We ran r2SCAN on Pb$_2$Sn$_2$S$_3$Se (space group #166) (uniaxially strained by -3% along [0001]) and found that its volume is 26.0 Å³ per atom. When Nb$_2$Ni$_3$RhAl$_6$ (space group #107) (at p = 10 GPa) is calculated with SG4, the volume is 12.8 Å³ per atom. When InGa$_5$NPBi$_4$ (space group #25) is calculated with PBEsol, the volume is 26.1 Å³ per atom. We ran r2SCAN on Pb$_4$CdTe$_3$Se$_2$ (space group #12) and found that its volume is 31.5 Å³ per atom. When ZrMnPt (space group #129) is calculated with AM05 (remark: not the ground state), the volume is 16.7 Å³ per atom. We ran PBEsol on PbSnSe$_2$ (space group #129) and found that its volume is 27.3 Å³ per atom. We ran HISS on ordered Ga$_{0.75}$Al$_{0.25}$N (space group #160) and found that its volume is 10.9 Å³ per atom. When AlBP2 (space group P3m1) is calculated with SCAN, the volume is 15.8 Å³ per atom. We ran PBEsol on L12 TiAl$_3$ (space group #221) and found that its volume is 15.4 Å³ per atom. We ran SevenNet-l3i5 (machine-learned potential) on YNiAuZn (space group #160) (ε$_{biax}$ = +1.5% in the (0001) plane) and found that its volume is 18.8 Å³ per atom. As measured, ZnTe (F-43m) has a volume of 28.08 Å³/atom (diffraction). When ZnTe (space group #186) is calculated with r2SCAN, the volume is 28.6 Å³ per atom. In the lab, Ba3Mn2O8 (R-3m) shows a volume of 15.53 Å³/atom (295 K, diffraction). We ran HISS on Ba3Mn2O8 (space group R-3m) and found that its volume is 15.4 Å³ per atom.